SrTl2O2 (No. 166), free-standing 2D crystal, thickness of 2 layers | rVV10 | E_vac − E_CBM: 3.21 eV
Bi12SnO20 (I23), S substituting for O (3-fold site), 1 in 20 | HSE06 | calculated maximum bandgap in the neighbourhood of the Fermi energy: 3.303 eV | calculated energy gap between occupied and unoccupied states: 3.303 eV; vs measured: undoped Bi12SnO20 (I23): band gap 2.86 eV (powder, 295 K, diffuse reflectance)
La2Ir4CoAs3 (No. 115), neutral As-on-Ir antisite defect (As_Ir) (site 1 of 3), 30-atom supercell, elemental reference states | PET-OMat-S (machine-learned potential) | E_form: 1.39 eV
Pb2CdSe2Te (No. 164), neutral H interstitial (H_i), 24-atom supercell, elemental reference states | PBEsol | E_form: 1.18 eV
ZrTa3C4 (No. 139), neutral Ta vacancy defect (Vac_Ta) (site 2 of 2), supercell of 32 atoms | r²SCAN+D3(BJ)-ATM+SOC | electronic density of states near the Fermi level (within about 0.4 eV): 0.230 states/eV per atom
Sc3CoZn2 (No. 123) | BEEF-vdW | electronic density of states near the Fermi level (within about 0.2 eV): 0.718 states/eV per atom | spin polarisation near the Fermi level: 3.75 % | maximum local spin moment: 0.777 μB
Be3ZnTeS3 (No. 160) | r2SCAN | hole effective mass (harmonic mean over directions): 0.414 m0 | G_Hill: 50.01 GPa | Hill-averaged Young's modulus: 124.3 GPa | max. Γ phonon freq. (computed cell): 611.6 1/cm | alloy formation enthalpy from the P-43m parent compounds Be3ZnTe4 and Be3ZnS4: 78.90 meV per atom | Voigt-Reuss-Hill Poisson ratio ν_VRH: 0.243
ordered CaBiO2I0.25Br0.75 (No. 8) | r2SCAN | volume: 20.4 Å³/atom
BiAlO3 (No. 54) | PBEsol | volume: 13.2 Å³/atom
Sr2SbBr (No. 141), (100)-oriented surface, 9.7 Å slab | r2SCAN | γ_surf: 0.37 J/m2
FeCo2AlC (No. 10), Fe-site Mn (Mn_Fe), on 1 of 6 sublattice sites | PBEsol | substitutional energy: 0.05 eV
CaScSe2 (R-3m), (10-10) surface, 3.4 Å film | LDA (remark: doubtful: it includes the strain energy of another functional's geometry) | γ_surf: 1.08 J/m2